We ran DFT (PBEsol) on N2NbV [Pmm2, #25] and found that its volume is 10 Å³/atom. When Pb2BiNbO6 [Amm2] is calculated with SevenNet-0 (machine-learned potential), the volume is 18 Å³/atom. We ran DFT-LDA on ClN2ScV2 [P-6m2, #187] and found that its density of states within about 0.2 eV of the Fermi level is 0.669 states/eV per atom. We ran DFT (PBE) on rock-salt stannous sulfide (lattice fixed to that of PbS) and found that its bulk modulus is 38 GPa. Measurements on unstrained SnS (gamma) find a bulk modulus of 86 GPa. When Al6As5P [Pm, #6] ((001)-plane biaxial strain: -4.5%) is calculated with HSE06@PBE, the calculated smallest direct gap is 1.572 eV. When Al2CNTi4 [P-3m1, #164] is calculated with MACE-MPA-0 (machine-learned potential), the volume is 14 Å³/atom. We ran r2SCAN meta-GGA on manganese monoselenide (MnSe) [P63/mmc, #194] (-0.5% [0001] uniaxial strain) and found that its calculated smallest direct gap is 1.601 eV. When MnSe (F-43m) is measured, the band gap is 3.4 eV (film). When AlGaInN3 [Cm, #8] is calculated with DFT (PBEsol), the volume is 12 Å³/atom. When an ultrathin sheet of palladium ditelluride (PdTe2) (-2% equibiaxial in-plane strain) is calculated with GLLB-SC, the hole mass (harmonic mean over directions) is 0.287 m_e. We ran DFT (PBEsol) on ordered Mg0.5Cd0.25Zn0.25O [P4mm, #99] (remark: without LO-TO splitting) and found that its highest zone-center phonon frequency is 561 cm-1. When cubic ruthenium diselenide is calculated with PET-OMat-S (machine-learned potential), the volume is 18 Å³/atom. When it is measured, the volume is 17.41 Å³/atom (diffraction). We ran r2SCAN meta-GGA on alpha-titanium [P63/mmc, #194] and found that its density of states within about 0.2 eV of the Fermi level is 0.901 states/eV per atom, its mean Fermi velocity is 3.160 10⁵ m/s, its shear modulus (Hill average) is 51.72 GPa, its Young's modulus (Hill average) is 135.3 GPa, its elastic constant C11 is 186.9 GPa and its elastic constant C12 is 90.47 GPa. Experiment gives it a shear modulus of 44 GPa, a Young's modulus of 116 GPa (ultrasonic pulse-echo), a C11 of 162 GPa (hcp, single crystal) and a C12 of 92 GPa (α, hexagonal close-packed, single crystal, 298 K, adiabatic). We ran MACE-MPA-0 (machine-learned potential) on Pb2HfZrO6 [P4/mmm] and found that its formation energy is -2.6 eV/atom. We ran DFT (PBE) on CdZn3S2Te2 [P-4m2] and found that its lattice constant a is 4.189 Å, its lattice constant c is 11.86 Å, its density is 5.012 g/cm³ and its mean distance to the nearest neighbour is 2.527 Å. We ran rSCAN on an ultrathin sheet of Bi3SbSe6 (remark: doubtful) and found that its electron affinity is 5.0 eV. When hexagonal Co2Ge [P63/mmc] (at 20 GPa) is calculated with DFT-LDA, the calculated band gap is 0.0 eV. Experimentally, Co2Ge (hexagonal, P63/mmc) at ambient pressure has a band gap of 0 eV (metallic, no gap). We ran DFT (PBE) on ordered BaZr0.5Ti0.5O3 [Fm-3m, #225] ((110)-plane biaxial strain: +0.8%) and found that its energy relative to the unstrained cell is 1.817 meV/atom and its mean in-plane stress, positive in tension is 2.507 GPa. When InGa3Se4 [P3m1] is calculated with rVV10, the volume is 27 Å³/atom. We ran DFT (PBEsol) on bismuth oxyselenide (Bi2O2Se) [I4/mmm, #139] (uniaxially strained by -4.5% along [001], zero transverse strain) and found that its mean distance to the nearest neighbour is 2.479 Å, its shortest distance from O to its first shell of neighbours is 2.298 Å and its longest distance from O to its first shell of neighbours is 2.298 Å. We ran DFT (PBE) on BLiSe2 [Cm, #8] (at 10 gigapascals) and found that its volume is 16 Å³/atom. When ScPd4AuZn2 [R-3m] is calculated with DFT (PBE), the volume is 16 Å³/atom. We ran optB88-vdW on AlAuHf [F-43m, #216] and found that its lowest optical phonon at the zone centre (negative if imaginary) is 157.4 cm⁻¹. When Cu2GaIr [Fm-3m, #225] is calculated with PET-OMat-S (machine-learned potential) (remark: without LO-TO splitting), the highest zone-center phonon frequency is 206 cm-1. When Ca5Si3 [I4/mcm] is calculated with PET-OMat-S (machine-learned potential), the formation energy is -0.5 eV/atom. Measurements on Ca5Si3 (I4/mcm) find a formation enthalpy of -442 kJ/mol (give or take 0.036, at 298 K, from vapour pressures by Knudsen effusion). We ran DFT (PBEsol) on Al2LaO6Y [I-42m, #121] (under biaxial strain of +3% in the (100) plane, other dimensions fixed) and found that its calculated band gap is 3.4 eV. When Ba2O9SrTi3 [Pmm2, #25] (+1% [100] uniaxial strain) is calculated with r2SCAN meta-GGA, the longest distance from Ba to its first shell of neighbours is 2.884 Å and the mean transverse strain is -0.327 %. When Fe2La [Fd-3m, #227] (FM ordering) is calculated with r2SCAN meta-GGA, the calculated band gap is 0.0 eV. We ran GFN1-xTB (tight binding) on ZrTi5N6 [C2/m] (+1.2% uniaxial strain along [010]) and found that its energy relative to the unstrained cell is 1.674 meV/atom and its uniaxial stress, positive in tension is 3.507 GPa. We ran PET-OMat-S (machine-learned potential) on CoCu2Ni [P3m1, #156] ((0001)-plane biaxial strain: -2.4%) and found that its energy relative to the unstrained cell is 15.73 meV/atom and its mean in-plane stress, positive in tension is -9.857 GPa. When Rb3Cl2I [P-6m2] is calculated with MACE-MPA-0+D3(BJ) (machine-learned potential), the formation energy is -2.0 eV/atom. When Al5Ni [C2/m, #12] (-4.5% [100] uniaxial strain) is calculated with DFT (PBEsol), the density of states within about 0.2 eV of the Fermi level is 0.345 states/eV per atom. When NbP3Ta2 [P-62m, #189] is calculated with r2SCAN meta-GGA, the density is 8.476 g/cm³, the mean distance to the nearest neighbour is 2.431 Å, the lattice constant a is 6.188 Å, the lattice constant c is 3.236 Å and the mean distance from the P site to its 5 nearest neighbours is 2.487 Å.